Simulation summary

Crystal  Space group  Case  Method  Remark  Result  measured
ScTaFeGe2  C2/m  on the lattice of ScZrFeGe2  GAM  -  calculated band gap 0.0 eV  -
NdAuAl  P-62m  same cell size and shape as NdCuAl  DFT (r2SCAN)  -  net moment 1.1 μB/atom  -
Fe6Co  R-3m  -  DFT-PBEsol  -  lattice constant a 3.955 Å; lattice constant c 16.97 Å; density 8.536 g/cm³; mean distance to the nearest neighbour 2.417 Å; shortest distance from Co to its first shell of neighbours 2.418 Å; longest distance from Co to its first shell of neighbours 2.421 Å  -
AlN  F-43m  at 9 GPa  LAK  doubtful  hole mass (harmonic mean over directions) 0.730 m_e  -
Rh5Pt  P4/mmm  same cell size and shape as Rh5Co  DFT (r2SCAN)  -  density of states within about 0.4 eV of the Fermi level 1.261 states/eV per atom  -
AuGaSTe  P3m1  -  SG4  doubtful: it includes the strain energy of another functional's geometry  energy of formation 0.0 eV/atom  -
Ba4Au2SbP  P2/m  -  DFT (r2SCAN)  -  volume 39 Å³/atom  -
In2TiFCl4  P4/mmm  -  hybrid DFT (HSE06)  -  energy of formation -1.7 eV/atom  -
Ti2Ir2Co2CdGa  P-4m2  -  PET-OMat-S (machine-learned potential)  -  volume 14 Å³/atom  -
CoSc2O  R-3m  -  DFT (LDA)  -  calculated band gap 0.0 eV  -
NaYIn2Br6  R3  -  DFT-PBEsol  -  density 4.085 g/cm³; mean distance to the nearest neighbour 2.876 Å; lattice constant a 7.782 Å; lattice constant c 19.09 Å; mean distance from the Br site to its 4 nearest neighbours 3.059 Å  -
TaCu  R-3m  -  vdW-DF3-opt1  -  density of states within about 0.2 eV of the Fermi level 0.774 states/eV per atom; mean Fermi velocity 5.401 10⁵ m/s; energy relative to the CsCl type structure 81.44 meV/atom  -
AgSn  P4mm  -  DFT-PBEsol  -  volume 21 Å³/atom  -
MgZn3Hg2Te6  C2  (001) biaxial strain, ε_∥ = +1.6%, ε_⊥ = 0  optB88-vdW  -  calculated smallest direct gap 0.547 eV  -
LaFe7O12  Im-3  -  DFT-PBEsol  -  density of states within about 0.4 eV of the Fermi level 0.871 states/eV per atom; spin polarisation near the Fermi level -77.83 %  -
Ag2Se3  Fdd2  -  DFT-PBEsol  without LO-TO splitting  top optical phonon 212 cm-1  -
MgHg2Be2S5  I-4m2  -  PET-OMat-S (machine-learned potential)  -  energy of formation -0.7 eV/atom  -
LaLuP2  R-3m  -  DFT-PBEsol  -  volume 23 Å³/atom  -
InAl3AsSb3  P3m1  -  SCAN+rVV10  -  volume 29 Å³/atom  -
NaFeHfTe4  Cm  -  DFT (r2SCAN)  doubtful  mean distance from the Fe site to its 6 nearest neighbours 2.725 Å  -
Au5Ag4Bi  P3m1  same cell size and shape as Au5In4Bi  BEEF-vdW  -  density of states within about 0.2 eV of the Fermi level 0.412 states/eV per atom  -
LuTaSe4  P2/c  -  hybrid DFT (HSE06)  -  onset of strong absorption (10 per μm) 1.821 eV; reflectance at 589 nm 39.21 %; refractive index at 589 nm 4.023; extinction coefficient at 589 nm 1.115; refractive index at 193 nm 2.006; extinction coefficient at 193 nm 2.003  -
Li2SiWO6  R3  -  DFT (r2SCAN)  -  mean electron mass 1.45 m_e  -
SrCuNiP2  F222  I-4m2 order  DFT-PBEsol  -  density of states within about 0.4 eV of the Fermi level 0.318 states/eV per atom  -
SrNiSeO6  P312  on the lattice of SrNiTeO6  MACE-MPA-0+D3(BJ) (machine-learned potential)  -  bulk modulus 11 GPa  -
LuFeSi  Pnma  -  mBEEF  -  volume 16 Å³/atom  -
MgV2ZrO6  R3  spin-polarized, FM  WC  -  largest spin moment on one atom 1.760 μB  -
vanadium oxyphosphate  P4/nmm  initially P4/nmm  DFT-PBEsol  -  elastic constant C33 17.42 GPa; elastic constant C44 14.10 GPa; Poisson's ratio (Hill average) 0.234; longitudinal speed of sound in a polycrystal 5.458 km/s; transverse speed of sound in a polycrystal 3.215 km/s; elastic Debye temperature 463.7 K  -
YPd5Al2  I4/mmm  at 20 GPa  hybrid DFT (HSE06)  -  calculated band gap 0.0 eV  -
Y4Ir3Au  P4/mmm  +1% uniaxial strain along [100]  DFT-PBEsol  doubtful  density of states within about 0.2 eV of the Fermi level 0.460 states/eV per atom  -
Nb2Se  C2/m  -  MACE-MPA-0 (machine-learned potential)  -  volume 19 Å³/atom  volume = 18.51 Å³/atom (diffraction)
Sc2FeCo3  R-3m  +1.6% biaxial strain in the (0001) plane, other dimensions held  PBEsol+DMFT  -  calculated band gap 0.0 eV  -